Calculated properties

Task: estimate the r²SCAN+rVV10 result for RbAg2NbCl8 (space group P-1).
Answer: cell volume per atom 27.3 Å³/atom

Q: What does r²SCAN+rVV10 give for Bi4CdS7 (space group Cm)?
A: The cell volume per atom is 25.0 Å³/atom.

Q: What does DFT (r2SCAN) give for AgIr₃Y₄ (space group R3̄m)?
A: The cell volume per atom is 20.7 Å³/atom.

Task: estimate the DFT (r2SCAN) result for Ni5InAs (space group P4/mmm).
Answer: cell volume per atom 12.8 Å³/atom

Q: What does DFT (r2SCAN) give for Ni₂Ti₂Sb (space group P4/mbm)?
A: The cell volume per atom is 14.9 Å³/atom.

Task: estimate the DFT (r2SCAN) result for Au₄PtPd₇ (space group P1̄).
Answer: cell volume per atom 15.8 Å³/atom

Q: What does r²SCAN+rVV10 give for ZrTiSe4 (space group C2/m)?
A: The cell volume per atom is 23.9 Å³/atom.
Measurements on ZrTiSe4 (P2/m) find a volume of 23.13 Å³/atom (diffraction).

Task: estimate the DFT (r2SCAN) result for Sn₂Pd₄MgSc (space group R3̄m).
Answer: cell volume per atom 17.1 Å³/atom

Q: What does DFT (r2SCAN) give for Sc5Mg4Rh (space group P4/mmm)?
A: The cell volume per atom is 21.9 Å³/atom.

Task: estimate the r²SCAN+U result for Ni₅SbP₆O₂₄ (space group R3).
Answer: cell volume per atom 11.9 Å³/atom

Task: estimate the r²SCAN+rVV10 result for C₁₀H₆F₂N₄ (space group P1̄).
Answer: cell volume per atom 9.9 Å³/atom
Experimentally, it has a volume of 10.78 Å³/atom (293 K, diffraction).

Q: What does r²SCAN+rVV10 give for ordered Cs₀.₅Rb₀.₅InCl₄ (space group I4̄)?
A: The cell volume per atom is 32.9 Å³/atom.

Q: What does r²SCAN+rVV10 give for MgCaRb₂Sb₂ (space group P4̄m2)?
A: The cell volume per atom is 36.7 Å³/atom.

Task: estimate the DFT (r2SCAN) result for Pd₂NiVAs₂ (space group Pmc2₁).
Answer: cell volume per atom 14.6 Å³/atom

Task: estimate the DFT (r2SCAN) result for B1 ytterbium monoarsenide.
Answer: cell volume per atom 24.1 Å³/atom
Experimentally, YbAs (Fm-3m) has a volume of 23.12 Å³/atom (diffraction).

Q: What does DFT (r2SCAN) give for matlockite-type barium fluoride chloride (space group P4/nmm)?
A: The cell volume per atom is 23.4 Å³/atom.
Measurements on it find a volume of 23.56 Å³/atom (diffraction).

Task: estimate the DFT (r2SCAN) result for Pd₂CaAsP (space group I4mm).
Answer: cell volume per atom 17.8 Å³/atom

Task: estimate the DFT (r2SCAN) result for Ga₃Fe₂La₃ (space group C2/m).
Answer: cell volume per atom 23.0 Å³/atom

Q: What does r²SCAN+rVV10 give for InTlLiI₃ (space group P2₁/m)?
A: The cell volume per atom is 40.1 Å³/atom.

Q: What does DFT (r2SCAN) give for NaAcTe₂O₆ (space group C2/c)?
A: The cell volume per atom is 17.7 Å³/atom.

Q: What does DFT (r2SCAN) give for Cu₄Ni₁₅Nb (space group P4/mmm)?
A: The cell volume per atom is 11.0 Å³/atom.

Task: estimate the r²SCAN+rVV10 result for SnCrRbS₄ (space group Pm).
Answer: cell volume per atom 25.3 Å³/atom

Q: What does r²SCAN+rVV10 give for Hg₂CaBr₆ (space group C2/c)?
A: The cell volume per atom is 32.3 Å³/atom.

Q: What does DFT (r2SCAN) give for Ru₃LaBa₄O₁₂ (space group Cm)?
A: The cell volume per atom is 15.2 Å³/atom.

Q: What does DFT (r2SCAN) give for Ag₆Pt₇ (space group R3̄m)?
A: The cell volume per atom is 17.1 Å³/atom.

Q: What does DFT (r2SCAN) give for SnZn₂Rh₄Ti (space group P4/mmm)?
A: The cell volume per atom is 14.4 Å³/atom.

Task: estimate the DFT (r2SCAN) result for KCoZnH6 (space group P312).
Answer: cell volume per atom 10.7 Å³/atom

Q: What does DFT (r2SCAN) give for Mn₃Ge₂ (space group R3̄m)?
A: The cell volume per atom is 15.1 Å³/atom.

Task: estimate the DFT (r2SCAN) result for BaZnIn2Al (space group I-4m2).
Answer: cell volume per atom 26.2 Å³/atom

Task: estimate the DFT (r2SCAN) result for Gd₃Li₄Si₄ (space group Immm).
Answer: cell volume per atom 18.7 Å³/atom

Task: estimate the r²SCAN+rVV10 result for KInSiS4 (space group Cmcm).
Answer: cell volume per atom 26.7 Å³/atom

Q: What does DFT (r2SCAN) give for GaMo₂Ti (space group Ama2)?
A: The cell volume per atom is 15.3 Å³/atom.